cubic cadmium telluride, biaxially strained by -1.2% in the (001) plane | GGA-PBEsol | m$_{e}$*: 0.06 m_0; vs lab value: unstrained CdTe (zincblende, F-43m): electron mass = 0.1 m_e
w-BN (space group P63mc), at 10 GPa | LDA | m$_{e}$*: 0.41 m_0
half-Heusler NiScSb | rSCAN | m$_{e}$*: 0.81 m_0
cubic antiperovskite K$_{3}$IO | LDA | m$_{e}$*: 0.30 m_0
Zn$_{2}$MgO$_{3}$ (space group I-4m2, No. 119) | MS2 | m$_{e}$*: 0.22 m_0
zinc-blende ZnS, -1% axial strain in the [110] direction | GGA-PBEsol | m$_{e}$*: 0.17 m_0; vs lab value: unstrained ZnS (F-43m): electron mass = 0.2 m_e (infrared cyclotron resonance in pulsed fields)
YScAlN3 (space group P3m1) | GGA-PBEsol (remark: doubtful: the gap is so narrow that the bands may be inverted) | m$_{e}$*: 0.27 m_0
ZnBeS$_{2}$ (space group P3m1, No. 156) | WC | m$_{e}$*: 0.46 m_0
CaC$_{2}$ (calcium carbide) (space group I4/mmm, No. 139) | GGA-PBE | m$_{e}$*: 0.46 m_0
wurtzite AlN (space group P63mc), +2% uniaxial strain along [11-20] | mBJ | m$_{e}$*: 0.34 m_0
zinc-blende boron arsenide, biaxially strained by +2% in the (001) plane | GLLB-SC | m$_{e}$*: 0.30 m_0
TiSiC2 (space group R3m) | r²SCAN | m$_{e}$*: 0.82 m_0
alpha-lithium oxide, at 2.5 gigapascals | GGA-PBEsol | m$_{e}$*: 0.50 m_0
BeZn2S2Se (space group P3m1) | GGA-PBEsol | m$_{e}$*: 0.18 m_0
perovskite potassium magnesium hydride, ε = -2.25% along [111], all other strain components zero | GGA-PBE | m$_{e}$*: 0.36 m_0
CaZnO2 (space group I41/amd) | mBJ | m$_{e}$*: 0.43 m_0
Zn$_{2}$CaP$_{2}$ (space group P-3m1, No. 164), -3% axial strain in the [0001] direction | LDA (VWN) | m$_{e}$*: 0.32 m_0
half-Heusler titanium nickel tin (space group F-43m, No. 216), at 7.5 gigapascals | WC | m$_{e}$*: 0.73 m_0; vs lab value: TiNiSn (half-Heusler, F-43m): electron mass = 1.9 m_e (polycrystal, 1.3e+19 carriers per cm³, 298 K, density-of-states, derived from Seebeck coefficient and carrier density, minor Ti6Sn5 and Sn phases, Seebeck and Hall)
cubic gallium phosphide, biaxially strained by -2.25% in the (001) plane | GGA-PBEsol | m$_{e}$*: 0.31 m_0; vs lab value: unstrained GaP (F-43m): electron mass = 0.35 m_e (298 K)
Na$_{4}$H$_{3}$Cl (space group Pm-3m, No. 221) | rSCAN | m$_{e}$*: 0.49 m_0
2H delafossite copper gallium oxide | GGA-PBEsol | m$_{e}$*: 0.47 m_0
rock-salt sodium bromide (space group Fm-3m, No. 225), biaxially strained by -1.5% in the (110) plane | GGA-PBEsol | m$_{e}$*: 0.31 m_0
antifluorite sodium telluride, biaxially strained by -1.6% in the (001) plane | WC | m$_{e}$*: 0.22 m_0
C (carbon) (space group Fd-3m, No. 227), biaxially strained by +0.8% in the (001) plane | revPBE | m$_{e}$*: 0.40 m_0; vs lab value: unstrained C (diamond, Fd-3m): electron mass = 0.386 m_e (single crystal, conductivity, time-resolved cyclotron resonance)